Simulation summary

CaAl4O7 (C2/c) by HSE06 -> lattice constant a 12.866 Å, lattice constant b 8.884 Å, cell angle β 106.47 degrees; vs experiment: a = 12.894, b = 8.89, c = 5.449 Å (powder, X-ray diffraction, on the paper's own axes)